DFT results

| compound | space group | system | functional | remark | result | experimental value |
|---|---|---|---|---|---|---|
| hexagonal KCdCO₃F | P-6m2 | - | vdW-DF-cx | - | computed E_g^dir 1.750 eV | optical gap 5.11 eV (powder, diffuse reflectance) |
| orthorhombic ordered Rb₀.₇₅Li₀.₂₅Ge | Pnma | - | HSE06 | - | computed band gap E_g 1.64 eV | - |
| CoZnAl | F-43m | - | PBE | - | single-crystal elastic constant C44 23.33 GPa; Voigt-Reuss-Hill Poisson ratio ν_VRH 0.387; longitudinal sound speed in the polycrystalline material 5.189 km/s; polycrystalline transverse sound velocity 2.226 km/s; θ_D from elastic constants 304.7 K | - |
| orthorhombic ordered Sn₀.₅Ge₀.₅O₂ | Cmmm | +1.5% strain applied along the [001] axis | mBJ | - | computed E_g^dir 2.804 eV | - |
| rhombohedral B₄AlNSb₄ | R3m | - | PBEsol+D3(BJ) | doubtful: it includes the strain energy of another functional's geometry | E_f 0.16 eV per atom | - |
| tetragonal LiBeP | P4/nmm | ε_biax = +1% in the (001) plane | PBE | - | wavenumber of the lowest-lying optical phonon at the Brillouin zone centre (negative if imaginary) 189.3 cm-1; mean electronic dielectric constant ε_∞ 8.278; n_avg (long-wavelength limit, mean over directions) 2.877 | - |
| AgBiSCl2 | Cmcm | - | r2SCAN+D3(BJ) | - | hole conductivity effective mass (directional harmonic mean) 0.868 m_e | - |
| tetragonal copper zinc tin sulphide | I-4 | -1.5% strain applied along the [001] axis | PBE | - | strain energy per atom 0.721 meV atom⁻¹; uniaxial stress σ (positive in tension) -0.733 GPa | - |
| Co3Ni2Si10 | Immm | -2% biaxial strain in the (001) plane | PBEsol | - | electronic DOS in a window of about ±0.4 eV centered on the Fermi energy 0.204 states/eV per atom; strain energy per atom 11.72 meV atom⁻¹; mean in-plane normal stress in the tension-positive convention -7.464 GPa | - |
| Be3Zn3SSe5 | P3m1 | - | PBE | doubtful: it includes the strain energy of another functional's geometry | E_f -0.72 eV per atom | - |
| L12 Pd₃Au | Pm-3m | ε_biax = -2% in the (110) plane | PBEsol | - | electronic DOS in a window of about ±0.2 eV centered on the Fermi energy 1.253 states/eV per atom; strain energy per atom 10.27 meV atom⁻¹; mean in-plane normal stress in the tension-positive convention -5.480 GPa | - |
| tetragonal Sr₂CuO₂Br₂ | I4/mmm | [001] axis strained by +2.25%, remaining dimensions unchanged | PBE+D3(BJ) | doubtful | uniaxial stress σ (positive in tension) 0.555 GPa | - |
| Co9Pd | Amm2 | - | PET-OMat-S (machine-learned potential) | - | wavenumber of the lowest-lying optical phonon at the Brillouin zone centre (negative if imaginary) 128.3 cm-1 | - |
| tetragonal MnFe₃Ni₁₂ | P4/mmm | - | SevenNet-0 (machine-learned potential) | - | volume per atom 11.1 A^3/atom | - |
| BiSb₃Se₂Te₄ | - | ultrathin sheet | r2SCAN | - | valence band maximum below the vacuum level 5.23 eV | - |
| orthorhombic ordered Ge₀.₅Si₀.₅O₂ | Fmmm | at 3 GPa | PBE | doubtful | hole conductivity effective mass (directional harmonic mean) 1.716 m_e | - |
| alpha-zirconium | P6₃/mmc | +3.38% shear, axes [0001] and [1-100] | WC | - | electronic DOS in a window of about ±0.2 eV centered on the Fermi energy 1.043 states/eV per atom; mean Fermi velocity ⟨v_F⟩ 3.157 10⁵ m/s | - |
| cubic perovskite potassium trifluoromanganate | Pm-3m | ε_biax = +1% in the (001) plane | BLYP | - | largest on-site spin moment 4.468 μ_B | unstrained KMnF3 (perovskite, Pm-3m): ordered moment 5.1 μB (for Mn, neutron diffraction) |
| manganic chloride | - | ultrathin sheet | HSE06 | - | magnetic moment 1.00 μB per atom | - |
| rhombohedral ordered GaTe₀.₅Se₀.₅ | R3m | +2% (0001) biaxial strain, out-of-plane dimension fixed | HSE06@PBE | - | computed E_g^dir 0.280 eV | GaTe0.5Se0.5 (alloy, monoclinic, C2/m): band gap 1.8 eV (nanostructure, photoluminescence) |
| monoclinic PtCu₅ | C2/m | - | PBE | - | volume per atom 12.7 A^3/atom | - |
| In2GaP2Sb | P3m1 | +3% shear strain between [0001] and [11-20] | PET-MAD-S 1.6+D3(BJ) (machine-learned potential) | - | strain energy per atom 1.679 meV atom⁻¹; shearing stress 0.713 GPa | - |
| rhombohedral YSc₂In₂N₅ | R3m | - | PBEsol | - | E_f -1.13 eV per atom | - |
| rock-salt ZrN | Fm-3m | - | LDA | - | single-crystal elastic constant C44 125.5 GPa; Voigt-Reuss-Hill Poisson ratio ν_VRH 0.254; longitudinal sound speed in the polycrystalline material 8.206 km/s; polycrystalline transverse sound velocity 4.715 km/s; θ_D from elastic constants 687.4 K | C44 138 GPa (rock salt), Poisson's ratio 0.25, Debye temperature 515 K (B1, calorimetric, computed per mole of metal atoms only, low-temperature specific heat) |